DFT results

compound	space group	case	theory	volume [Å³ per atom]	expt.
TlYTe<sub>2</sub>	#166	-	r2SCAN+rVV10	34.2	-
NaSr7Ti8N16	P4mm	-	r2SCAN	14.4	-
GaAl3Te5	R32	-	r2SCAN+rVV10	30.8	-
Hf<sub>10</sub>Ge<sub>9</sub>TeO<sub>40</sub>	#5	-	r2SCAN	10.5	-
HfTaMoPb	#12	-	PBEsol	20.8	-
SrLaNiCu<sub>2</sub>	#63	-	r2SCAN	22.3	-
Mg2TeS	I-42d	-	r2SCAN	27.7	-
NdInO3	Pnma	-	r2SCAN	13.7	-
Ba3Fe2O8	C2/m	-	r2SCAN+U	15.6	-
CsMgSiTe<sub>3</sub>	#12	-	r2SCAN+rVV10	35.9	-
Li<sub>27</sub>O<sub>13</sub>	#225	NSP calculation	r2SCAN	8.2	-
Ga<sub>2</sub>AlF<sub>7</sub>	#63	-	r2SCAN+rVV10	11.5	-
KCuNpS<sub>3</sub>	#63	-	HSE06	24.1	volume 23.42 Å³/atom (296 K, diffraction)
DyLuCu2O4	P-3m1	-	optB86b-vdW	15.0	-
Sr2Pd14C	P3m1	no spin	r2SCAN	15.9	-
LiBaMgAlSiN<sub>4</sub>	#77	-	r2SCAN+rVV10	12.0	-